First-principles data

With MACE-MPA-0 (machine-learned potential), we obtain for MgZn2Hg2Te5 (space group Imm2) a volume of 33.6 Å³/atom. With AM05, we obtain for Al7N3Sb4 (space group R3) a calculated band gap of 0.75 eV. With DFT (PBEsol), we obtain for NiFe5 (space group P2/m) (remark: doubtful) a lowest optical phonon at the zone centre (negative if imaginary) of 125.4 cm⁻¹. Calculations on Nb3MoRu2 (space group Cmmm) with r2SCAN meta-GGA yield a lattice constant a of 4.480 Å, a lattice constant b of 13.48 Å, a lattice constant c of 3.187 Å, a density of 9.954 g/cm³ and a mean distance to the nearest neighbour of 2.736 Å. With PBEsol+DMFT, we obtain for YNi2Ge2 (space group I4/mmm) a largest lasting moment of a d shell in the paramagnet of 0.092 μB, a largest instantaneous moment of a d shell of 0.987 μB and a mass enhancement of the quasiparticles of 1.224. With MS-PBEl, we obtain for Hf3ZrMo2N6 (space group P-6m2) a volume of 11.1 Å³/atom. With r2SCAN meta-GGA, we obtain for CaTiZnGa (space group F-43m) a formation energy of -0.16 eV/atom. With HISS, we obtain for quaternary Heusler MnCoNiSn (space group F-43m) (+1% biaxial strain parallel to (001)) a calculated band gap of 0.00 eV. Calculations on half-Heusler NbIrGe (+1.5% strain applied along the [111] axis) with TM yield a calculated smallest direct gap of 1.213 eV. Calculations on Ruddlesden-Popper Ba2SnO4 (space group I4/mmm) (+4.5% shear strain between [001] and [100]) with r2SCAN meta-GGA yield a calculated smallest direct gap of 3.782 eV. With HSEsol, we obtain for Y2Au2Ga (space group Cmmm) a volume of 21.6 Å³/atom. With SevenNet-0 (machine-learned potential), we obtain for CaGeSeO6 (space group P312) an elastic constant C44 of 41.80 GPa, a Poisson's ratio (Hill average) of 0.283, a longitudinal speed of sound in a polycrystal of 6.440 km/s, a transverse speed of sound in a polycrystal of 3.540 km/s and an elastic Debye temperature of 512.3 K. With HISS, we obtain for Cd4SnSe2Te3 (space group R3m) (on the lattice of Pb4SnSe2Te3) a calculated smallest direct gap of 0.789 eV. With HSE06+BSE, we obtain for RbClF (space group I4/mmm) a binding energy of the lowest direct exciton of 3.410 eV and an energy of the lowest bright exciton of 3.682 eV. With HSE06 hybrid DFT, we obtain for Ta2Se5 (space group C2/c) a calculated smallest direct gap of 0.535 eV. With r2SCAN meta-GGA, we obtain for MgS (space group F-43m) a volume of 22.6 Å³/atom. Experiment gives MgS (Fm-3m) a volume of 17.61 Å³/atom (diffraction). With r2SCAN meta-GGA, we obtain for ZrAg2 (space group I4/mmm) (same cell size and shape as YAg2) (remark: doubtful) a resistivity times mean free path, ρλ (along c) of 83.78 10⁻¹⁶ Ω m². With DFT (PBEsol), we obtain for AgCu2Al4 (space group Cmmm) a lowest optical phonon at the zone centre (negative if imaginary) of 56.86 cm⁻¹. Calculations on ZnAt2 (space group I-42d) with PET-MAD-S 1.6 (machine-learned potential) yield a bulk modulus of 13 GPa. Calculations on Mo4MgGeC2 (space group P-6m2) with r2SCAN+SOC yield a volume of 13.8 Å³/atom. Calculations on ZrInSn (space group Cmcm) with HSE12s yield a volume of 22.5 Å³/atom. Calculations on Fe3AlNi2 (space group P3m1) with r2SCAN meta-GGA yield a lowest optical phonon at the zone centre (negative if imaginary) of -119.7 cm⁻¹. With DFT (PBEsol), we obtain for Pb2MgS2Se (space group P-3m1) (remark: doubtful: the gap is so narrow that the bands may be inverted) an electron effective mass of 0.25 m_e. With HSE06 hybrid DFT, we obtain for MnC2N2S2 (space group P-1) a calculated band gap of 3.51 eV. In experiments on MnC2N2S2 (C2/m), the band gap is 4.2 eV (powder, diffuse reflectance).